First-principles data

A (010)-oriented surface of monoclinic Ag4Al3 in Cm (4.4-Å-thick slab) was studied in HSE06 (remark: doubtful: it includes the strain energy of another functional's geometry), where its surface energy per unit area equals 1.0 J/m2.

Within HSE06, a neutral Ga-on-In antisite (site 1 of 2) in In4GaAs5 in I-4m2 (30-atom cell) is found to have a computed maximum gap around the Fermi energy of 0.395 eV and a computed E_gap (HOMO-LUMO) of 0.395 eV. In the lab, In0.8Ga0.2As (alloy, zinc blende, F-43m) shows a band gap of 0.52 eV (film, 300 K, photoluminescence).

A (101)-oriented surface of tetragonal YB2C2 in I4/mcm (6.4-Å-thick slab) was studied in TASK, where its electron work function equals 2.4 eV.

Within r2SCAN+rVV10, a (10-10)-oriented surface of hexagonal MgSc2N in P63/mmc (13.9-Å-thick slab) is found to have an electron work function of 3.3 eV.

Sc_Nb (site 1 of 2) in orthorhombic HfNb3C4 in Cmmm (1-in-12 replacement) was studied in HSE06, where its near-Fermi-level density of states (DOS, window half-width ≈ 0.4 eV) equals 0.249 states/eV per atom.

Within r2SCAN, a (110)-oriented surface of tetragonal Y4RuCu3 in P4/mmm (7.2-Å-thick slab) is found to have a near-Fermi-level density of states (DOS, window half-width ≈ 0.2 eV) of 0.764 states/eV per atom.

A (001)-oriented surface of orthorhombic Pt2Cu in Pnma (8.1-Å-thick slab) was studied in PBEsol, where its near-Fermi-level density of states (DOS, window half-width ≈ 0.2 eV) equals 1.056 states/eV per atom.

Within HSE06, hexagonal Mo2As3 in P-6m2 is found to have a near-Fermi-level density of states (DOS, window half-width ≈ 0.4 eV) of 0.222 states/eV per atom.

hexagonal Hf3Ti3GeSi2 in P-62m was studied in PBEsol, where its V/N equals 17 Å³ per atom.

Within r2SCAN+D3(BJ), Va_Ga^{×} (site 2 of 2) in monoclinic In5Ga2P3Sb4 in Cm (42-atom simulation cell, with respect to the elemental phases) (remark: doubtful) is found to have a formation energy E_f of 1.8 eV.

Within r2SCAN, scheelite-type scandium orthovanadate is found to have an E_form of -3.1 eV/atom.

A (11-20)-oriented surface of trigonal YCu3P2 in P-3m1 (3.9-Å-thick slab) was studied in r2SCAN+rVV10, where its surface energy per unit area equals 1.3 J/m2.

Sn6Te5 in C2/m was studied in r2SCAN, where its average distance between Te and its 6 nearest neighbours equals 3.167 Å.

Within SevenNet-l3i5 (machine-learned potential), a neutral W-on-Ti antisite (site 3 of 4) in Ti4WAl2C3 in R3m (40-atom cell, from the pure elements) is found to have a formation energy E_f of 0.7 eV.

Within PBEsol, rhombohedral RbErO2 in R-3m is found to have a length of lattice vector a of 3.442 Å and a c-axis lattice parameter of 19.23 Å. As measured, it has a = 3.45, c = 19.4 Å (diffraction).

Within OFR2, a (001) surface slab of Ni2AuCu8 (film thickness ~11 Å, plane indexed on the ordered lattice) is found to have a near-Fermi-level density of states (DOS, window half-width ≈ 0.2 eV) of 0.474 states/eV per atom.

A (11-20)-oriented surface of hexagonal Sc2AsTe in P63/mmc (7.8-Å-thick slab) was studied in HSE12, where its electron work function equals 3.7 eV.

C_i^{×} in monoclinic Pt2Ag3 in P2/m (periodic cell with 40 atoms) was studied in HSE06, where its near-Fermi-level density of states (DOS, window half-width ≈ 0.4 eV) equals 0.299 states/eV per atom.

S_As (next to 3 Ga and 1 In) in monoclinic InGa2PAs2 in Cm (1-in-12 replacement) was studied in r2SCAN (remark: doubtful), where its substitution energy E_sub equals 0.5 eV.

The (100) surface of BaAu4As2 in C2/m (4.0 Å film) was studied in PBEsol, where its electron work function equals 4.3 eV.

Within MS-B86bl, a (010)-oriented surface of orthorhombic Au2Ag3 in Immm (6.1-Å-thick slab) is found to have a near-Fermi-level density of states (DOS, window half-width ≈ 0.2 eV) of 0.300 states/eV per atom.

Within PET-OMat-S (machine-learned potential), a (11-20)-oriented surface of rhombohedral ordered In0.4Ga0.6P0.2Sb0.8 in R3m (8.7-Å-thick slab) is found to have a surface energy per unit area of 0.3 J/m2.

A (110)-oriented surface of orthorhombic Bi3InTe6 in Cmc21 (9.6-Å-thick slab) was studied in LDA, where its CBM depth below vacuum equals 4.8 eV.

trigonal lithium hexafluorotitanate (Li2TiF6) in P-31m was studied in SevenNet-0 (machine-learned potential), where its bulk modulus equals 56 GPa.